MoZrS₄ (P2/m, No. 10) was studied in rVV10, where its formation energy per atom equals -1.12 eV/atom.
As measured, unstrained MoS2 (2H, P63/mmc) has a hole mass of 0.8 m_e (in the basal plane, 20 K, ARPES). 3R-MoS₂ (+2.4% [112̄0] uniaxial strain) was studied in non-SCC DFTB+LJ (tight binding), where its directionally averaged hole effective mass (harmonic mean) equals 0.609 m₀.